Calculated properties

Within r²SCAN+D3, filled skutterudite EuRu4Sb12 is found to have an a of 9.289 Å. Experiment gives it a = 9.282 Å (filled skutterudite). Within PBEsol, natisite-type Li2TiGeO5 is found to have a formation enthalpy of -2.38 eV atom⁻¹. Within HSE06, rubidium hexafluorozirconate (Rb2ZrF6) (P-3m1, #164) (remark: the highest polar mode's) is found to have a zone-center TO phonon frequency of 494 cm-1. antiferroelectric orthorhombic lead hafnate was studied in revPBE+D3, where its mean atomic volume equals 14.2 Å³/atom. When it is measured, the volume is 14.10 Å³/atom (100 K, diffraction).